{"compound": "Sr5YSe6", "space_group": "C2/m, #12", "method": "r²SCAN+rVV10", "11 component of the elastic stiffness tensor in Voigt notation [GPa]": 95.0, "12 component of the elastic stiffness tensor in Voigt notation [GPa]": 25.6, "13 component of the elastic stiffness tensor in Voigt notation [GPa]": 36.0, "22 component of the elastic stiffness tensor in Voigt notation [GPa]": 96.0, "23 component of the elastic stiffness tensor in Voigt notation [GPa]": 36.2, "33 component of the elastic stiffness tensor in Voigt notation [GPa]": 84.7}
{"compound": "Zr2Au6In", "space_group": "C2/m, #12", "method": "r2SCAN", "plasma frequency [eV]": 3.62, "r.m.s. Fermi speed [×10⁵ m/s]": 5.70, "product of electrical resistivity ρ and carrier mean free path λ [×10⁻¹⁶ Ω m²]": 22.7, "lowest plasma frequency ωp [eV]": 3.24, "plasma frequency along the direction where it is highest [eV]": 4.10, "electrical resistivity times electron mean free path (ρ·λ) for transport along the best axis [×10⁻¹⁶ Ω m²]": 17.5}
{"compound": "Ba4SrAl5Sn", "space_group": "P-6m2", "method": "r2SCAN", "λ_dip (reflectance) [nm]": 460, "dip reflectivity R_dip [%]": 47}
{"compound": "ScV6Ge6", "space_group": "P6/mmm, #191", "method": "r2SCAN", "electronic density of states at the Fermi level N(EF) [per eV per atom]": 0.23}
{"compound": "LiBH4·H2O", "space_group": "P21/c, #14", "method": "r²SCAN + SOC", "r2SCAN band gap with spin-orbit coupling [eV]": 7.12}
{"compound": "Cu2AuAl", "space_group": "Pmmn, #59", "method": "r2SCAN", "R at λ = 450 nm [%]": 39, "R at λ = 550 nm [%]": 67, "R at λ = 633 nm [%]": 80, "R at λ = 650 nm [%]": 81}
{"compound": "C8H12N2S2Zn2", "space_group": "Cmc21, #36", "method": "r²SCAN+rVV10", "average volume per atom [Å^3/atom]": 9.4, "experiment": "volume 9.79 Å³/atom (293 K, diffraction)"}
{"compound": "YScCo2Ge2", "space_group": "P-3m1, #164", "method": "r2SCAN", "Ge 4s orbital occupancy per atom": 1.4, "occupied Ge 4s band centre relative to EF [eV]": -9.15, "Ge 4p orbital occupancy per atom": 3.3, "occupied Ge 4p band centre relative to EF [eV]": -3.05}
{"compound": "CrTi5N6", "space_group": "C2/m", "method": "r2SCAN", "electric field gradient Vzz at Cr [×10²¹ V/m²]": -0.26, "EFG asymmetry parameter η at the Cr site": 0.70, "abs(CQ) for Cr [MHz]": 0.959, "highest ν_NQR(Cr) [MHz]": 0.517}
{"compound": "LiTlHgF6", "space_group": "P-31c, #163", "method": "r²SCAN + SOC", "spin splitting ΔEVB [meV]": 0.00, "coefficient α of the SOC-induced valence-band spin splitting [eV Å]": 0.00, "conduction band spin-splitting energy [meV]": 0.00, "conduction-band spin-splitting coefficient α [eV Å]": 0.00}
{"compound": "Sr(N3)2", "space_group": "Fddd", "method": "r2SCAN", "B/G ratio": 2.22, "longitudinal wave speed cL [km/s]": 4.99, "S-wave velocity VS [km/s]": 2.65, "average sound velocity [km/s]": 2.96, "T_Debye [K]": 358, "minimum lattice thermal conductivity κ_min [W m-1 K-1]": 0.94}
{"compound": "Ta2NbSe6", "space_group": "C2/m, #12", "method": "r²SCAN+rVV10", "CIELAB lightness L*": 70, "redness (a*)": -5, "CIELAB b*": 24, "chroma C*": 24}
{"compound": "CaAu7Zn5", "space_group": "Imm2, #44", "method": "r2SCAN", "electric field gradient Vzz at Ca [×10²¹ V/m²]": 0.55, "EFG asymmetry parameter η at the Ca site": 0.75, "abs(CQ) for Ca [MHz]": 0.541, "highest ν_NQR(Ca) [MHz]": 0.109}
{"compound": "Zr2Pd2GaBi", "space_group": "I-42d, #122", "method": "r²SCAN shifted to the HSE06 gap", "ordinary index no at 589 nm (E ⊥ c)": 5.13, "c-axis refractive index at 589 nm": 5.71}
{"compound": "Bi3O4F", "space_group": "P2/c, #13", "method": "r2SCAN", "mean Bader basin volume V_Bader of Bi [Å^3]": 22.6, "mean Bader basin volume V_Bader of O [Å^3]": 15.1, "mean Bader basin volume V_Bader of F [Å^3]": 16.4}
{"compound": "MnPt5", "space_group": "P4/mmm, #123", "method": "r2SCAN", "remark": "metallic, and in good metals electrons carry most of the heat", "B/G ratio": 3.33, "longitudinal wave speed cL [km/s]": 4.18, "S-wave velocity VS [km/s]": 1.93, "average sound velocity [km/s]": 2.18, "T_Debye [K]": 263, "minimum lattice thermal conductivity κ_min [W m-1 K-1]": 0.73}
{"compound": "SrAl2O4 (strontium aluminate)", "space_group": "C2, #5", "method": "r2SCAN", "bandgap (r2SCAN, SOC not included) [eV]": 4.87, "experiment": "SrAl2O4 (P21): optical gap 6.5 eV (onset of fundamental absorption in VUV spectra)"}
{"compound": "Ti3NbPt12", "space_group": "P4/mmm", "method": "r2SCAN", "density of states at the Fermi energy including spin-orbit interaction [per eV per atom]": 0.54, "cohesive energy Ec including the spin-orbit interaction [eV/atom]": 5.94}
{"compound": "C12H11Br2NO4", "space_group": "P-1, #2", "method": "r²SCAN + SOC", "spin splitting ΔEVB [meV]": 0.00, "coefficient α of the SOC-induced valence-band spin splitting [eV Å]": 0.00, "conduction band spin-splitting energy [meV]": 0.00, "conduction-band spin-splitting coefficient α [eV Å]": 0.00}
{"compound": "HgPdF4", "space_group": "P21/c", "method": "r2SCAN", "minimum Pd–F interatomic distance [Å]": 2.16, "minimum Hg–F interatomic distance [Å]": 2.17}
{"compound": "Mg14FeCrO16", "space_group": "Pmmm", "method": "r²SCAN+U", "average Mg Bader charge [e]": 1.74, "average Fe Bader charge [e]": 1.39, "average Cr Bader charge [e]": 1.42, "average O Bader charge [e]": -1.70}
{"compound": "SrMgPd", "space_group": "P-62m", "method": "r2SCAN", "absorption cross section per unit volume of a small sphere in water from 400 to 700 nm [μm²/μm³]": 35, "absorption cross section per unit volume of a small sphere in water from 700 to 1350 nm [μm²/μm³]": 4.3}
{"compound": "Fe2Ni5Ga", "space_group": "Fmmm, #69", "method": "r2SCAN", "average Fe Bader charge [e]": 0.40, "average Ni Bader charge [e]": -0.23, "average Ga Bader charge [e]": 0.33}
{"compound": "MnH2Br4", "space_group": "P-1, #2", "method": "r²SCAN+U+rVV10", "minimum H–Br interatomic distance [Å]": 1.47, "minimum Mn–Br interatomic distance [Å]": 2.65}